r2SCAN predicts that WIrCu (space group P4/nmm) has a c-axis resistivity–mean free path product of 16.08 10⁻¹⁶ Ω m².
PBEsol+DMFT predicts that cubic Cr2MoFe (space group Fm-3m) (remark: not the ground state) has a largest persistent d-electron local moment in the paramagnet of 1.575 μ_B and a largest unscreened (instantaneous) d-shell local moment of 2.267 μ_B.
MEAM (force field) predicts that L12 FePd3 (+4.5% (110) biaxial strain) has a softest optical mode frequency at q = 0 (negative if unstable) of 92.86 1/cm.
HSE12s predicts that tetragonal Pd3CuIn2 (space group P4/mmm) has an electronic density of states near the Fermi level (within about 0.2 eV) of 0.274 states/eV per atom.
r2SCAN predicts that tau-manganese aluminum (-1.6% (110) biaxial strain) has a total magnetic moment per atom of 1.3 μB/atom.
PET-OMat-S (machine-learned potential) predicts that rhombohedral lead zirconium oxide (space group R3m) has an atomic volume of 15 Å³/atom. When PbZrO3 (Pbam) is measured, the volume is 14.27 Å³/atom (100 K, diffraction).
LDA gives SrBi2O4 (space group C2/m) (+0.75% biaxial strain in the (100) plane) a calculated E_gap of 2.6 eV.
r2SCAN predicts that triclinic Ag3PdAuSn (space group P1) has a Pd–neighbour distance averaged over the 12 closest atoms of 2.918 angstrom.
r2SCAN gives tetragonal Mo2RuIr5Al4 (space group I4/mmm) (remark: without LO-TO splitting) a highest optical phonon frequency at Γ of 398 1/cm.
HSE06+D3 gives hexagonal zirconium(IV) sulfide (space group P63mc) (uniaxial strain ε = +3% along [11-20]) a calculated lowest direct band-gap energy E_dir of 2.332 eV, a total energy per atom referenced to zero strain of 7.844 meV/atom and an applied uniaxial stress (σ > 0 for tension) of 3.589 GPa.
MACE-MPA-0 (machine-learned potential) gives orthorhombic Ti2Nb2CN3 (space group Amm2) a softest optical mode frequency at q = 0 (negative if unstable) of 152.2 1/cm.
PBEsol gives AgCuAu2 (space group Pmm2) a bulk modulus K of 156 GPa.
PBEsol+DMFT predicts that rhombohedral Ir4NiSi2 (space group R-3m) (+3% (0001) biaxial strain) has a largest persistent d-electron local moment in the paramagnet of 0.234 μ_B, a largest unscreened (instantaneous) d-shell local moment of 1.049 μ_B and a quasiparticle mass enhancement of 1.270.
PBEsol gives Hf3TaO (space group Pm-3m) (+3% uniaxial strain along [110]) (remark: without LO-TO splitting) a highest optical phonon frequency at Γ of 532 1/cm.
LDA predicts that V2Zn5Fe (space group C222) has a total magnetic moment per atom of 0.0 μB/atom.
rev-vdW-DF2 predicts that trigonal CdHgTe2 (space group P3m1) has an atomic volume of 37 Å³/atom.